r²SCAN run on Ga3NiCoLi3 [R3m], no spin finished: volume = 12 Å³/atom
GGA-PBEsol run on Sn5Ni2Na5As6 [P3m1] finished: volume = 24 Å³/atom
r²SCAN run on RbTaWO6 [Ima2] finished: volume = 16 Å³/atom
GGA-PBE run on CsHg4Cl5 [I4/mmm] finished: volume = 32 Å³/atom
r²SCAN run on ordered W1.5Mo1.5C2 [P-6m2] finished: volume = 12 Å³/atom
r²SCAN run on Sr2CoO3F [P4/nmm] finished: volume = 14 Å³/atom
GGA-PBE run on Os2TlO6 [Fd-3m] finished: volume = 15 Å³/atom
r²SCAN+rVV10 run on B-type aluminum metaphosphate [P21/c] finished: volume = 14 Å³/atom; vs observed: volume = 13.98 Å³/atom (296 K, diffraction)